magnesium diselenite (C2/c, No. 15) / HSE06@PBE / calculated band gap 4.69 eV
lithium chromite (C2/m, No. 12) / HSE06 / magnetic moment 0.00 μB per atom
FeGeSn (Ima2, No. 46), opposite spins on successive (110) layers / PBE (remark: doubtful: it includes the strain energy of another functional's geometry) / energy relative to the ferromagnetic start 123.3 meV per Fe atom
ordered In<sub>2.5</sub>Al<sub>0.5</sub>N<sub>2</sub>P (Cm, No. 8) / PBE (remark: doubtful) / elastic Debye temperature 358.0 K
InGaSb2 (P3m1) / PBEsol / volume 31.6 Å³ per atom
HfO<sub>5</sub>W (Pm, No. 6), under uniaxial strain of +2.4% in the [001] direction, other dimensions fixed / r²SCAN / energy relative to the unstrained cell 4.782 meV/atom / uniaxial stress, positive in tension 4.571 GPa
CdLiPtSn (F-43m, No. 216) / WC / formation energy -0.51 eV per atom
ordered Mg<sub>0.25</sub>Zn<sub>0.75</sub>O (P3m1, No. 156), +1% biaxial strain parallel to (0001) / PET-OMat-S (machine-learned potential) / energy relative to the unstrained cell 1.557 meV/atom / mean in-plane stress, positive in tension 2.040 GPa
nickel (Im-3m, No. 229) / EAM (force field) / energy relative to the fcc structure 112.0 meV/atom
La<sub>4</sub>MgOS<sub>6</sub> (P6<sub>3</sub>mc, No. 186) / PET-OMat-S (machine-learned potential) (remark: without LO-TO splitting) / highest zone-center phonon 360 cm⁻¹
ordered Sn<sub>0.875</sub>Si<sub>0.125</sub> (Cm, No. 8), under biaxial strain of +1.5% in the (001) plane, other dimensions fixed / r2SCAN+D3(BJ) / density of states within about 0.2 eV of the Fermi level 0.047 states/eV per atom
S<sub>10</sub>Ta<sub>3</sub>V (Pmm2, No. 25), at 3 gigapascals / PBE / density of states within about 0.4 eV of the Fermi level 0.444 states/eV per atom
2H-stannic sulfide / GW (G0W0 from PBE) / calculated smallest direct gap 2.590 eV; vs experimental value: smallest direct gap 2.88 eV (CdI2 type (C6), direct transition, optical absorption)
Br<sub>3</sub>Cs<sub>2</sub>I<sub>3</sub>Sn (Fmm2, No. 42), +1.2% biaxial strain parallel to (100) / PET-MAD-S 1.6+D3(BJ) (machine-learned potential) / volume 39.6 Å³ per atom
Mo<sub>2</sub>NbSe<sub>8</sub>W (P-6m2, No. 187) / TPSS (remark: doubtful: it includes the strain energy of another functional's geometry) / formation energy -0.69 eV per atom
BiO<sub>6</sub>Pb<sub>2</sub>Ta (Pmm2, No. 25) / LDA / calculated smallest direct gap 1.542 eV
FeMnAs (P42/nmc), on the lattice of LiMnAs / BLYP / density of states within about 0.4 eV of the Fermi level 0.914 states/eV per atom / spin polarisation near the Fermi level -50.04 % / largest spin moment on one atom 3.448 μB; vs experimental value: unstrained FeMnAs (P4/nmm): ordered moment 3.6 μB (for Mn, neutron diffraction)
BaF<sub>6</sub>GaLi (P-31c, No. 163) / PBE+D3 (remark: doubtful: it includes the strain energy of another functional's geometry) / formation energy -3.20 eV per atom
gamma-trisilicon tetranitride, at 1.5 gigapascals / mBJ / calculated smallest direct gap 4.822 eV; vs experimental value: Si3N4 (cubic spinel, Fd-3m) at ambient pressure: band gap 4.8 eV (powder, soft X-ray absorption and emission spectroscopy)
zincblende gallium monophosphide (F-43m, No. 216) / PBEsol / volume 20.1 Å³ per atom; vs experimental value: volume 20.24 Å³/atom (diffraction)
GaScN2 (P-3m1) / GLLB-SC / calculated band gap 1.91 eV
ordered Ta<sub>0.5</sub>Nb<sub>0.5</sub>P (P4/mmm, No. 123) / PET-MAD-S 1.6 (machine-learned potential) / lowest optical phonon at the zone centre (negative if imaginary) -195.1 cm⁻¹
Hg<sub>2</sub>Se<sub>3</sub>Zn (C2, No. 5) / PBE+D3 / hole mass (harmonic mean over directions) 1.045 m_e
rocksalt sodium fluoride (Fm-3m, No. 225) / PBE / volume 12.9 Å³ per atom; vs experimental value: volume 12.44 Å³/atom (303 K, diffraction)